DFT results

- 2H-gallium(II) sulfide: LC-ωPBE calculated smallest direct gap 7.720 eV [measured: smallest direct gap 3.05 eV]
- MgY₂SiN₄ (No. 121): TASK calculated smallest direct gap 3.505 eV